Calculated properties

- TiHf3O8 (space group Cmmm, no. 65): LDA theoretical direct gap Eg,dir 2.538 eV
- zirconium silicate (ZrSiO4) (space group F-43m, no. 216): HSE06+D3(BJ) theoretical VBM–CBM gap 6.39 eV [expt.: ZrSiO4 (I41/amd): band gap 7.1 eV (estimate from synchrotron-excited luminescence spectra)]
- HfZrNb2O8 (space group Pmm2, no. 25): PBEsol formation energy per atom -3.02 eV/atom
- L10 CoPt (space group P4/mmm), spins ferromagnetic: PBEsol volume per atom 13.0 Å³ per atom [expt.: CoPt (P4/mmm): volume 13.34 Å³/atom (diffraction)]
- In3GaAsSb3 (space group Amm2, no. 38): PET-MAD-S 1.6 (machine-learned potential) formation energy per atom -0.26 eV/atom
- alpha-gallium nitride, +2% uniaxial strain along [0001]: PET-OMAD-S (machine-learned potential) volume per atom 11.5 Å³ per atom [expt.: unstrained GaN (P63mc): volume 11.52 Å³/atom (diffraction)]
- wurtzite SiGe (space group P63mc, no. 186): LDA volume per atom 20.9 Å³ per atom
- wurtzite ZnO (space group P63mc): PBE+D3(BJ) theoretical VBM–CBM gap 0.77 eV [expt.: band gap 3.2 eV (300 K)]
- SnGeTe2, two-dimensional structure: HSE06@PBE theoretical VBM–CBM gap 1.06 eV
- Cd2SeTe (space group P3m1): PBE volume per atom 33.2 Å³ per atom
- beta-CoGa: r²SCAN mean density of states in a window of roughly ±0.2 eV centred on EF 0.520 states/eV per atom, mean magnitude of the group velocity on the Fermi surface 4.292 10⁵ m/s, spin polarization near the Fermi level 45.35 %, largest local magnetic moment (spin contribution) 0.469 Bohr magnetons
- NiCu2Al5 (space group Pmm2, no. 25): PET-OMat-S (machine-learned potential) bulk modulus B 107 GPa
- ScBiSe2Te (space group R3m, no. 160): PBEsol (remark: doubtful: it includes the strain energy of another functional's geometry) formation energy per atom -0.86 eV/atom
- In2Ga4As5Sb (space group P3m1, no. 156): HSE06 (remark: doubtful: the step to a band edge, which was taken from another method's bands, may not hold here) theoretical VBM–CBM gap 0.00 eV
- Pb5C3Ge2 (space group Imm2, no. 44): PBE mean density of states in a window of roughly ±0.2 eV centred on EF 0.171 states/eV per atom
- SnCdSTe (space group R3m, no. 160): PET-OMat-S (machine-learned potential) C11 61.67 GPa, C12 33.18 GPa, C13 17.76 GPa, C33 29.37 GPa, C44 0.42 GPa
- ilmenite CoMnO3, +1.5% uniaxial strain along [0001]: PBEsol unit cell dimension a 4.791 Å, c lattice constant 13.86 Å, crystallographic density Dx 5.856 g/cm3, nearest-neighbor distance averaged over all atoms 1.873 Å, smallest first-neighbour distance of oxygen 1.858 Å, longest O–neighbour distance in the first coordination sphere 2.120 Å [expt.: unstrained CoMnO3 (ilmenite, R-3): a = 4.933, c = 13.71 Å (298 K)]
- HfSnS2Se2 (space group P3m1, no. 156): rVV10 G_Hill 20.64 GPa, Hill-averaged Young's modulus 52.00 GPa, C11 114.7 GPa, C12 28.32 GPa, C13 12.94 GPa
- Zr4SSeTe6 (space group Pm, no. 6): WC (remark: doubtful) mean density of states in a window of roughly ±0.4 eV centred on EF 0.492 states/eV per atom
- AuCrC2O6 (space group R-3, no. 148): LDA (remark: doubtful) formation energy per atom -1.38 eV/atom
- CsBa2Br5 (space group I4/mcm, no. 140), on the lattice of CsPb2Br5: HSE06@PBE theoretical direct gap Eg,dir 5.408 eV
- Ti3Mo3Al2C4 (space group P3m1): WC (remark: doubtful: it includes the strain energy of another functional's geometry) formation energy per atom -0.54 eV/atom
- ScH2F (space group P4/mmm, no. 123): PBEsol theoretical VBM–CBM gap 2.04 eV
- MoTe2, sheet: PBE me* 0.56 m_e